Calculated properties

B1 Cd1 H5 (space group #15), biaxially strained by -1% in the (001) plane by LDA → mean electron mass 0.54 m_e
ordered Cd₀.₆Zn₀.₄Se₀.₄Te₀.₆ (space group #160) by MACE-MPA-0+D3(BJ) (machine-learned potential) → volume 29.9 Å³/atom
ordered Hg₀.₂Cd₀.₈Se₀.₂Te₀.₈ (space group #8), at 4.5 GPa by B1WC → calculated smallest direct gap 1.186 eV
BaVNiP2 (space group I-4m2) by MACE-MPA-0 (machine-learned potential) → volume 19.6 Å³/atom
Al1 Co1 Nb1 Pt1 (space group #216) by PBEsol → net moment 0.34 μB/atom
AgAlSiS4 (space group I-4) by PET-OMAD-S (machine-learned potential) → volume 21.3 Å³/atom
TiSe (titanium monoselenide) (space group #62), +0.8% [001] uniaxial strain by r2SCAN → density of states within about 0.2 eV of the Fermi level 0.527 states/eV per atom, energy relative to the unstrained cell 0.412 meV/atom, uniaxial stress, positive in tension 1.003 GPa
Ga2 Li1 P1 Se2 (space group #119) by PET-OMAD-S (machine-learned potential) → elastic constant C44 17.52 GPa, Poisson's ratio (Hill average) 0.308, longitudinal speed of sound in a polycrystal 4.236 km/s, transverse speed of sound in a polycrystal 2.230 km/s, elastic Debye temperature 265.5 K
Al2 B3 Ga2 N7 (space group #44) by SevenNet-0 (machine-learned potential) → volume 8.7 Å³/atom
ordered Ta₀.₅Nb₀.₅N (space group #44), biaxially strained by -1% in the (001) plane by LDA (remark: doubtful) → hole mass (harmonic mean over directions) 0.787 m_e
Bi1 S3 Sc1 (space group #161), biaxially strained by -2% in the (0001) plane by SCAN+rVV10 → calculated band gap 1.72 eV
Cu1 Fe2 Mo1 Pt4 (space group #123), biaxially strained by +1.5% in the (001) plane by PBEsol+DMFT → largest lasting moment of a d shell in the paramagnet 2.667 μB, largest instantaneous moment of a d shell 2.868 μB
Ag1 Cu8 (space group #162), +1% [11̄00] uniaxial strain by EAM (force field) → energy relative to the unstrained cell 0.445 meV/atom, uniaxial stress, positive in tension 1.117 GPa
Zr2IrAu (space group Pmc21) by HSE06 → calculated band gap 0.00 eV
TiO2(B) (space group C2/m), +1% uniaxial strain along [100] by CHGNet 0.3.0 (machine-learned potential) → volume 12.3 Å³/atom; vs expt.: unstrained TiO2 (P42/mnm): volume 10.39 Å³/atom (diffraction)
Ba1 Fe1 La1 O6 Ta1 (space group #8) by r2SCAN → energy of formation -3.04 eV/atom